Calculated properties

Compound & Space group & System & Functional & Remark & Result & measured \\
\hline
the gas-phase reaction HfCl3(Me-amd) → HfCl2(Me-amd) + Cl & - & Me-amd: N,N'-dimethylacetamidinato & ωB97M(2)//PBE0-D3(BJ) & not checked against measurements & DH_298 (bond dissociation enthalpy) 503.1 kJ mol⁻¹ & - \\
orthorhombic Ta₂P & Pnnm, no. 58 & - & optB88-vdW//rev-vdW-DF2 & not checked against measurements & formation enthalpy (from solid Ta and black phosphorus) -0.70 eV per atom & - \\
reactant complex for the gas-phase reaction of Al(CH₃)₃ with SiH₃OSiOSiH₃ to form Al(Si(CH₃)(OSiH₃)₂)(CH₃)₂ & - & singlet; second reactant: a molecular model of a twofold Si, which is a silylene; surface modeled: silica & ωB97X-D3(BJ) & - & molar entropy at 298 K and 1 bar referenced to the isolated reactants -183.7 J/(mol K); Al–O bond length (additional bond between the reactants) 1.91 Å; order of the additional aluminum-oxygen bond between the two reacting species from Mayer analysis 0.52; Hirshfeld charge of the first reactant fragment -0.05 e & - \\
HfI₄/(2×2)-O/Ir(111) with a quarter monolayer of fcc-site O & - & adsorbed without dissociation, 0.98/nm² & r2SCAN+rVV10 & not checked against measurements; partly dissociated, with a bond stretched by over 18%; at best metastable, as a reacted form is lower in r2SCAN+rVV10; a bond of the surface opens & adsorption energy (negative if bound) -4.48 eV & - \\
V_O + N near the interface of a-HfO₂ on a-InGa₃Zn₂O₈ & - & 0.7 angstroms inside the InGa₃Zn₂O₈ (amorphous) from interface 1 & r2SCAN & one site in one model; includes a wider rearrangement of the stack; not checked against measurements & binding energy of N relative to a free N atom (positive if bound), charge state +1 before and after binding 4.10 eV & - \\
clean (001) face of TiSi₂ in the C54 structure & - & F atom (bonded to W, and to Ti of the surface; F-W 2.12 Å, F-surface Ti 2.05 Å; one of 2 alike) of intact adsorbed WF6, areal coverage of 0.64 per square nanometer & RPBE ΔSCF on r2SCAN+rVV10 geometries & its lab check passed, but had no case like this; the thin slab distorts; the surface is metastable, as it has a lower form; at best metastable, as a reacted form is lower & Fermi-referenced F 1s XPS binding energy calibrated to a single measured peak 683.98 eV & - \\
SiHBr₃(a) → SiHBr₂(a) + Br(a) on the Si-terminated (112) face of the tetragonal polymorph of MoSi₂ & - & - & optB88-vdW//rev-vdW-DF2 & not checked against measurements & energy change of the surface reaction, each species adsorbed on its own -1.43 eV & - \\
filled β-Mn-type Pd₂Mo₃N & - & - & r2SCAN & - & unit-cell edge length a 6.824 Å & a = 6.817 Å (synchrotron powder X-ray diffraction) \\
a free-standing (001) film of 6 cation layers cut from polar orthorhombic (Pca21) HfO2 & - & polar axis c, at +1.5% biaxial strain, bare, faces named by its polarization as cut & one-shot HSE06 on r2SCAN+rVV10 orbitals and geometries & not checked against measurements; the film left that phase as it relaxed, and what it became depends on the search & surface excess energy per unit area, averaged over both sides and referenced to the equally strained crystal 1.405 J m-2; energy with respect to strain-free monoclinic bulk (P21/c) 486.3 meV per cation & - \\
dissociation of SiI₃N(C(CH₃)(NCH(CH₃)₂))(CH(CH₃)₂)* into iPr-amd* and SiI₃* on Ni-terminated δ-Ni₂Si(100) (b < a < c setting) & - & iPr-amd: N,N'-diisopropylacetamidinate & r2SCAN+rVV10//rev-vdW-DF2 & the same calculation in rev-vdW-DF2 missed its lab check; a lower, chelated state may have been missed; the path may rise further; only an estimate, as no saddle converged; further bonds break past the saddle & energy barrier for the surface reaction from the adsorbed initial state 0.07 eV & - \\
ML SnSe₂/ML Ga₂Se₃ vdW heterostructure (Ga₂Se₃ in the polar α-In₂Se₃ phase) & - & 1×1 on 1×1, polar layer lattice-matched by strain and polarized toward SnSe₂, contact on its tetrahedral side & r2SCAN+rVV10 & not checked against measurements; rough, as the gap is nearly or fully closed & VB offset (positive when the SnSe₂ edge lies above the polar layer's) -1.061 eV; valence-band maximum (VBM) energy of SnSe₂ aligned to the vacuum beneath the polar layer -7.510 eV; conduction band offset ΔEc (SnSe₂ minus polar layer) -1.482 eV; SnSe₂ CBM referenced to the vacuum level on the polar-layer side -6.389 eV & - \\
substitutional nitrogen impurity (N_O) in low-density (5.53 g cm⁻³) amorphous InGaZnO₄ & - & in place of an O atom that was bonded to Zn at 1.84 and 1.87 Å and In at 2.11 Å, Fermi level at the bottom of the conduction band, with 1/2 N₂ and 1/2 O₂ as references & r2SCAN & a learned potential made the glass; not checked against measurements, and a related check on crystals missed; a single hole may be bound too weakly; one site in one model; may include the glass's own relaxation & E_form, charge state 0 4.33 eV & - \\
dried non-crystalline SiO₂ with strained, surface-exposed Si and free OH at an areal density of 1.4 nm⁻² & - & surface Si atom (bonded to 4 O, and to O of the adsorbate; 1.5 Å below the adsorbate-free surface's top heavy atom) beside intact adsorbed BuPO3H2, areal coverage of 0.69 per square nanometer & r2SCAN ΔSCF on r2SCAN+rVV10 geometries & its lab check passed, but had no case like this; one small patch, and a learned potential made the glass; the surface is metastable, as it has a lower form; at best metastable, as a reacted form is lower & binding energy Eb of the silicon 2p3/2 level with respect to the vacuum level of the surface without adsorbates (calibrated to one measured line) 109.62 eV; Si 2p3/2 BE shift from the substrate signal 0.81 eV; Si 2p3/2 BE shift from the substrate line (initial-state part only) 1.03 eV; Si 2p3/2 final-state shift vs. the substrate line -0.22 eV & - \\
wurtzite GaN & P63mc & Mg on Ga's site, charge 0, spin 1/2, about C1 symmetry, nucleus: Ga with 4 N at 1.91 to 1.96 Å, 1.91 Å from the atom with the most spin, mean of 2 alike, the higher in isotropic coupling's size of 2 such & DD-PBE0 on HSE06 geometries & may not be the lowest state of this charge; the cell is far too small for this state & ⁶⁹Ga nuclear quadrupole coupling eQV_zz/h -11.0 MHz; local spin population from Voronoi analysis -0.001 electrons & - \\
polar orthorhombic (Pca21) ZrO₂ with Sr on 3.12% of the cation sites and compensating vacancies on 1.56% of the O sites & - & (111) film with εxx = εyy = -2% in the film plane, one Zr₃₁SrO₆₃ SQS supercell, homogeneous reversal via space group Pbcm, O atoms traversing the cation planes & PBEsol & the same calculation in r2SCAN+rVV10 missed its lab check; real films switch at far lower fields & intrinsic Ec from the steepest slope of the path (forward) 14.5 MV/cm; theoretical intrinsic coercivity from the steepest slope of the polarization-reversal path, backward 16.8 MV/cm & - \\
an isolated pair of neutral I and Hf atoms & - & lowest electronic state found, relative to the separate atoms & scalar-relativistic MP2 & not checked against measurements & pair interaction energy at an interatomic distance of 0.6 Å 2207.6 eV; pair interaction energy at an interatomic distance of 0.7 Å 1258.6 eV; pair interaction energy at an interatomic distance of 0.8 Å 741.9 eV; pair interaction energy at an interatomic distance of 0.9 Å 458.2 eV; pair interaction energy at an interatomic distance of 1 Å 294.8 eV & - \\